Task: estimate the RPBE result for a sheet of rhombohedral Bi2Se3 (R-3m) (1 layer).
Answer: calculated band gap Eg 1.00 eV
Experimentally, Bi2Se3 (tetradymite-type, 6 quintuple layers, R-3m) has an optical gap of 0.5 eV (few layers, film, 6 layers, optical absorption).

Q: What does GGA-PBEsol give for a (100) slab of tetragonal Y₂O₂Te (yttrium oxytelluride) (I4/mmm) (7.8 Å film)?
A: The calculated band gap Eg is 0.89 eV.

Task: estimate the HSE06@PBE result for Zn6Ga2AlBN8 (P1).
Answer: calculated band gap Eg 1.97 eV

Q: What does LDA give for rhombohedral ordered Sn₀.₅Ge₀.₅BiSbS₄ (R3m)?
A: The calculated band gap Eg is 0.50 eV.

Task: estimate the GGA-PBE result for orthorhombic ordered Cd₀.₅Hg₀.₅S(100) surface (Pmn2₁) (4.2 Å film).
Answer: calculated band gap Eg 1.83 eV

Q: What does GGA-PBEsol give for a (010) slab of orthorhombic AlNbO₄ (aluminum orthoniobate) (Pbcn) (5.6 Å film)?
A: The calculated band gap Eg is 3.90 eV.

Q: What does r²SCAN give for tetragonal ordered Al₀.₅Ga₀.₅N(100) surface (P4̄m2) (11.0 Å film)?
A: The calculated band gap Eg is 2.45 eV.

Task: estimate the GGA-PBEsol result for face-centered cubic titanium(110) surface (12.9 Å film).
Answer: calculated band gap Eg 0.00 eV
When bulk Ti (hexagonal) is measured, the band gap is 0 eV (a metal, no gap).

Task: estimate the HSE06@PBE result for orthorhombic AgAlTe₂ (silver aluminum ditelluride) (Fdd2).
Answer: calculated band gap Eg 2.01 eV
Experimentally, AgAlTe2 (chalcopyrite, I-42d) has a band gap of 2.2 eV.

Q: What does PW91 give for tetragonal TaMo₅ (P4/mmm)?
A: The calculated band gap Eg is 0.00 eV.

Q: What does PBE0@PBE give for an atomically thin sheet of hexagonal BN (boron nitride) (P6̄m2) (3 layers)?
A: The calculated band gap Eg is 6.44 eV.
Experiment gives BN (P-6m2) an optical gap of 5.83 eV (film, 1 layer, UV-vis absorption).

Q: What does WC give for zinc-blende indium monophosphide(110) surface (10.4 Å film)?
A: The calculated band gap Eg is 0.98 eV.
In the lab, bulk InP (F-43m) shows a band gap of 1.3 eV (300 K).

Task: estimate the HSE06@PBE result for a (110) thin film of GaAs (gallium monoarsenide) (about 10 Å thick, with Sb for the outermost As).
Answer: calculated band gap Eg 0.92 eV

Q: What does LDA give for the (001) surface of MoSi2-type Au2Al (I4/mmm) (8.7 Å film)?
A: The calculated band gap Eg is 0.00 eV.
In the lab, bulk Au2Al (phase not stated) shows a band gap of 0 eV (metallic, no gap).

Task: estimate the PBE0 result for Ge3As4 (P-43m).
Answer: calculated band gap Eg 1.26 eV

Task: estimate the PBE0 result for monoclinic ordered Ge₂Sn₀.₅Si₀.₅N₄ (Pm).
Answer: calculated band gap Eg 3.87 eV